Computed values

According to GGA-PBEsol, Ca3Fe2PbO9 (P-3m1) has a volume of 12.4 Å³ per atom.
According to r²SCAN, Sc3S4 (No. 65) has a volume of 20.0 Å³ per atom.
In experiments on C14H14Cl2ZnN2O (P-1), the volume is 11.29 Å³/atom (293 K, diffraction). At the HSE06+D3 level, C14H14Cl2ZnN2O (No. 2) shows a volume of 10.8 Å³ per atom.
According to LDA, NiTi2ZrSi4 (No. 6) (-3.6% equibiaxial strain in (001)) has a volume of 14.7 Å³ per atom.
Measurements on HgS (P3221) at ambient pressure find a volume of 23.55 Å³/atom (diffraction). According to optPBE-vdW, cinnabar (HgS) (P = 2 GPa) has a volume of 24.1 Å³ per atom.
According to HSE, Pt3Rh (No. 221) (+2.4% equibiaxial strain in (001)) has a volume of 14.9 Å³ per atom.
At the PET-OMat-S (machine-learned potential) level, V2Au3Zn (P4/mmm) shows a volume of 16.0 Å³ per atom.
At the PET-OMat-S (machine-learned potential) level, AlMo4W2Ti (No. 160) (R3m chemical order, 75% hetero-pairs) shows a volume of 15.7 Å³ per atom.